Calculated properties

Formula; Space group; Case; Theory; Remark; Result; measured
C2TaW3; P6_3/mmc; (10-10) plane strained biaxially by -1.5%; PBEsol; -; "electronic DOS in a window of about ±0.4 eV centered on the Fermi energy 0.669 states/eV per atom; elastic strain energy 8.188 meV/atom; mean in-plane normal stress in the tension-positive convention -6.231 GPa"; -
rock-salt lead selenide; -; -; PBE+SOC; doubtful: the gap is so narrow that the bands may be crossed or inverted; calculated Eg 0.04 eV; band gap = 0.26 eV (295 K, optical absorption edge)
KAlZr2O6; Amm2; -; SevenNet-0 (machine-learned potential); -; "isotropic shear modulus μ (Hill approximation) 23.65 GPa; E_VRH 62.78 GPa; polycrystalline Poisson's ratio ν (Hill average) 0.328; speed of sound (longitudinal, polycrystalline) 5.537 km/s; transverse elastic wave velocity in the polycrystal 2.804 km/s; θD from the mean sound velocity 350.6 K"; -
potassium tetrafluoromanganate(II); I4/mmm; -; PBEsol; -; "lattice parameter along the a axis 4.176 Å; unit-cell parameter c 13.11 Å; density 3.038 g cm⁻³; average distance from each atom to its closest neighbor 2.225 Å; shortest center-to-vertex distance in the Mn coordination polyhedron 2.088 Å; longest Mn–neighbour distance in the first coordination sphere 2.096 Å"; a = 4.19, c = 13.2 Å (K2NiF4 type, tetragonal, X-ray powder diffraction), density = 3 g/cm³ (K2NiF4 type, pycnometry)
CaF4Mn; I4/mcm; -; PBEsol+U; -; net magnetization 0.83 μ_B/atom; -
S2SeZn3; Cc; -; LDA; -; calculated Eg 1.83 eV; -
Y4P2O3; P-6m2; -; MACE-MPA-0 (machine-learned potential); -; "elastic stiffness coefficient c44 25.72 GPa; polycrystalline Poisson's ratio ν (Hill average) 0.344; speed of sound (longitudinal, polycrystalline) 5.758 km/s; transverse elastic wave velocity in the polycrystal 2.806 km/s; θD from the mean sound velocity 354.6 K"; -
zinc metasilicate; C2/m; uniaxial [010] strain of +1%; rigid-ion Morse (force field); "doubtful: it relaxed to a cell whose proportions differ from the given one's by over 8%; without LO-TO splitting"; maximum zone-center phonon frequency (no LO-TO splitting) 960 1/cm; -
CuGaSSe; P-6m2; -; PBE+D3(BJ); -; "density 5.025 g cm⁻³; average distance from each atom to its closest neighbor 2.345 Å; lattice parameter along the a axis 3.826 Å; unit-cell parameter c 12.74 Å; mean distance d_avg of the 4 nearest atoms from the Cu site 2.366 Å"; -
InMnO3; P6_3/mmc; ferromagnetic; HSE03; -; net magnetization 0.80 μ_B/atom; -
Ga2S2Te; I4_1md; under an applied pressure of 1 GPa; PBEsol; -; lowest Γ-point phonon frequency excluding acoustic modes (imaginary reported as negative) 48.93 1/cm; -
Ti8CN3; C222; +2% biaxial strain in the (001) plane; PBEsol; -; volume per atom 12.8 Å3/atom; -
Al3BiO6; R3; -; PBE; -; "density 6.221 g cm⁻³; average distance from each atom to its closest neighbor 1.938 Å; lattice parameter along the a axis 5.132 Å; unit-cell parameter c 13.55 Å; mean distance d_avg of the 6 nearest atoms from the Bi site 2.394 Å"; -
ordered Hf0.25Ti0.75O2; Immm; uniaxial [010] strain of -0.75%; PBE; -; "longest O–neighbour distance in the first coordination sphere 2.078 Å; mean strain normal to the load axis 0.109 %"; -
PbSi3C2Ge2; P3m1; -; rev-vdW-DF2; -; electronic DOS in a window of about ±0.4 eV centered on the Fermi energy 0.256 states/eV per atom; -
ordered Ga1.5Al0.5NSb; Pmm2; -; PBE; -; formation enthalpy -0.02 eV/atom; -
Ga3AlP4; Pmm2; -1% uniaxial strain along [001]; GFN1-xTB (tight binding); -; "elastic strain energy 0.469 meV/atom; axial stress under uniaxial loading (tensile positive) -0.675 GPa"; -
cubic diamond (carbon); -; (001) plane strained biaxially by -1.5%; r2SCAN+D3(BJ)-ATM; -; "lowest Γ-point phonon frequency excluding acoustic modes (imaginary reported as negative) 1355 1/cm; mean electronic dielectric constant ε∞ 5.731; directionally averaged long-wavelength refractive index 2.394; ne − no 0.044"; "unstrained C (diamond, Fd-3m): electronic permittivity = 5.7 (from n squared), refractive index = 2.42 (visible light); unstrained C (graphite, P63/mmc): size of the birefringence = 0.5 (single crystal)"
InGa2PAs2; Imm2; -3% biaxial strain in the (001) plane, other dimensions held; HSE06@PBE; -; calculated minimum direct band gap 1.446 eV; -
TiNb3; P2/m; on the lattice of HfNb3; PBEsol; doubtful; Fermi-surface average of vF 2.987 10⁵ m/s; -
NbSi2Zr; Pmmm; under an applied pressure of 10 GPa; WC; -; electronic DOS in a window of about ±0.2 eV centered on the Fermi energy 0.537 states/eV per atom; -
CuAu-ordered Ga0.5In0.5Sb; P-4m2; -; r2SCAN; -; volume per atom 32.0 Å3/atom; -
GeO4Ti; P2_1/c; uniaxial [100] strain of -4.5%; rigid-ion Morse (force field); -; "elastic strain energy 23.02 meV/atom; axial stress under uniaxial loading (tensile positive) -16.72 GPa"; -
KBiCl4; -; sheet, on the lattice of AgBiCl4; HSE06@PBE; -; IP 8.20 eV; -